First-principles data

Task: estimate the r2SCAN, against HSE06's band edges result for antisite Sn on the P sublattice (Sn_P) in chalcopyrite BeSnP2.
Answer: defect's donor level, below the conduction-band bottom 1.25 eV, defect's acceptor level, above the valence-band top 0.90 eV and defect's deepest level, from the nearer band edge 0.74 eV

Q: What does a search for hops corrected in HSE06 (with a learned potential, which alone relaxed some or all structures) give for CrV2O5 [#9] (ion: H, by: interstitial, directions: 1)?
A: The migration barrier for interstitial H along the easiest path, by HSE06 is 1.333 eV.

Q: What does r2SCAN+rVV10 give for MoTe6O6F30 [P-1]?
A: The volume is 13.3 Å³/atom.

Q: What does r2SCAN give for the (02-21) surface of CaCu3MnRu3O12 [#148]?
A: The surface energy is 1.42 J/m2.

Task: estimate the r2SCAN result for Hf5Ge4 [#62].
Answer: volume 18.6 Å³/atom

Q: What does r2SCAN+U give for In2V2O7 [#62]?
A: The largest atomic moment is 0.81 μB, the magnetisation is 0.19 T and the lead of parallel spins over the best other order is 3 meV per magnetic atom.

When HfTe5 (Cmcm) is measured, the volume is 32.95 Å³/atom (diffraction).
Task: estimate the r2SCAN+D4 result for HfTe5 [Cmcm].
Answer: volume 34.1 Å³/atom

Task: estimate the r2SCAN+rVV10, Reuss's bound at 300 K result for Cu2SiSe2S [#36].
Answer: Reuss bulk modulus at 300 K by r2SCAN 76.9 GPa

Task: estimate the HSE06 result for Sr7ZrSi6O21 [#148].
Answer: calculated least direct gap 6.21 eV

Q: What does r2SCAN give for the (001) surface of Fe2RhPt4Cu [#99]?
A: The surface energy is 1.77 J/m2.

Q: What does r2SCAN give for YIr2P [I41/amd]?
A: The net magnetic moment is 0.00 μB/atom.

Task: estimate the r2SCANh result for Mg32Si15Sb [#229].
Answer: net magnetic moment 0.00 μB/atom